First-principles data

With DFT (PBEsol), we obtain for orthorhombic V2Al (space group Cmcm) a wavenumber of the lowest-lying optical phonon at the Brillouin zone centre (negative if imaginary) of 159.7 cm^-1.
Calculations on orthorhombic Ru2NiAl3 (space group Cmmm) with hybrid DFT (HSE06) yield a D(E) averaged from about 0.2 eV below to about 0.2 eV above EF of 0.170 states/eV per atom.
Calculations on KClF6 (space group R-3) (+2.25% uniaxial strain along [11-20], other dimensions held) with WC yield a calculated minimum vertical band gap of 3.360 eV.
Calculations on ScCd3AlO6 (space group R3m) (at 16 GPa) with evGW@r2SCAN yield a calculated minimum vertical band gap of 2.446 eV.
With GAM, we obtain for cubic NiSi2 (space group Fm-3m) (+3.6% (111) biaxial strain) a resistivity–mean free path product in the basal plane of 11.16 10⁻¹⁶ Ω m² and a ρλ along the c-axis of 13.38 10⁻¹⁶ Ω m².
With DFT-LDA, we obtain for monoclinic BaBeSiO4 (space group Cm) a formation energy of -3.31 eV atom⁻¹.
Calculations on cubic LiCu2Si (space group Fm-3m) (at p = 20 GPa) with PET-OMAD-S (machine-learned potential) yield a volume per atom of 10.0 A^3/atom. Experiment gives LiCu2Si (Fm-3m) at ambient pressure a volume of 12.04 Å³/atom (diffraction).
Calculations on hexagonal Mo2W3N5 (space group P-6m2) with optB88-vdW (remark: doubtful: it includes the strain energy of another functional's geometry) yield a formation energy of -0.37 eV atom⁻¹.
Calculations on orthorhombic YSeI (space group Pmmn) (-2% (001) biaxial strain) with sX-LDA yield a calculated bandgap of 2.51 eV.
Calculations on tetragonal CuO (space group P4_2/mmc) (constrained to the PdO lattice) with hybrid DFT (HSE06) yield a calculated bandgap of 0.00 eV.
Calculations on tetragonal Cu2MgGeSe4 (space group I-42m) (constrained to the Cu2CdGeSe4 lattice) with hybrid DFT (HSE06) yield a calculated minimum vertical band gap of 1.232 eV.
With hybrid DFT (HSE06), we obtain for monoclinic La3BiS3 (space group C2/m) a calculated bandgap of 1.33 eV.
With DFT (r2SCAN), we obtain for Ba2SrAl2AsP3 (space group Cm) an average distance from the Al site to its 4 nearest neighbors of 2.452 Å.
Calculations on BTe (space group R-3m) with HSE06+D3(BJ) yield a calculated bandgap of 2.10 eV.
With vdW-DF-cx, we obtain for hexagonal Mg4IrPtIn2 (space group P-6m2) (remark: doubtful: it includes the strain energy of another functional's geometry) a formation energy of -0.39 eV atom⁻¹.
With DFT (PBEsol), we obtain for rhombohedral Mg2HgZn2Te5 (space group R3m) (at p = 1 GPa) a calculated minimum vertical band gap of 0.655 eV.
Calculations on trigonal Mg3Hg3S4Se2 (space group P3m1) with hybrid DFT (HSE06) yield a volume per atom of 25.4 A^3/atom.
With DFT (PBEsol), we obtain for CaHfO3 (space group Cmcm) a wavenumber of the lowest-lying optical phonon at the Brillouin zone centre (negative if imaginary) of 58.15 cm^-1.
With hybrid DFT (HSE06), we obtain for trigonal In2AlNAs2 (space group P3m1) a wavenumber of the lowest-lying optical phonon at the Brillouin zone centre (negative if imaginary) of 41.02 cm^-1.
Calculations on tetragonal SrLuSb (space group I4/mmm) with DFT (r2SCAN) yield a D(E) averaged from about 0.2 eV below to about 0.2 eV above EF of 0.977 states/eV per atom.
With DFT (r2SCAN), we obtain for cubic IrAsTe (space group P2_13) a calculated bandgap of 1.08 eV.
With DFT (r2SCAN), we obtain for Ta2W2Cu (space group C2/m) (on the lattice of Ta2W2Mo) a calculated bandgap of 0.00 eV.
With DFT (PBEsol), we obtain for Ni3Ga2Al (space group P4/mmm) a volume per atom of 11.8 A^3/atom.
Calculations on Ti4TaRu3Al2 (space group P4mm) with AM05 (remark: doubtful: it includes the strain energy of another functional's geometry) yield a formation energy of -0.47 eV atom⁻¹.
With HSEsol, we obtain for FeSi2 (space group P4/mmm) (-1% uniaxial strain along [001]) (remark: without LO-TO splitting) a highest Γ-point phonon frequency of 609 cm^-1.
With rVV10, we obtain for C2BiO3 (space group C2/m) (-1.6% biaxial strain in the (100) plane) a volume per atom of 13.9 A^3/atom.
With rSCAN, we obtain for monoclinic Be2ZnSe3 (space group Cc) (+3.6% (001) biaxial strain, out-of-plane dimension fixed) a calculated minimum vertical band gap of 3.011 eV.
With DFT (PBEsol), we obtain for tetragonal KAuGe2 (space group P4/mmm) a formation energy of 0.40 eV atom⁻¹.
With rev-vdW-DF2, we obtain for cubic Mo6RuNi (space group Pm-3) a D(E) averaged from about 0.2 eV below to about 0.2 eV above EF of 1.260 states/eV per atom.
Calculations on rhombohedral NaGeSb (space group R3m) with SevenNet-l3i5+D3(BJ) (machine-learned potential) (remark: doubtful: it relaxed to a cell whose proportions differ from the given one's by over 8%) yield a bulk modulus B of 25 GPa.
Calculations on monoclinic Fr2Cs3HBr4 (space group Cm) with DFT (r2SCAN) yield a highest Γ-point phonon frequency of the simulation cell of 420.3 cm^-1.
Calculations on cubic NiCuTe (space group F-43m) (at p = 10 GPa) with PBEsol+DMFT yield a calculated bandgap of 0.00 eV.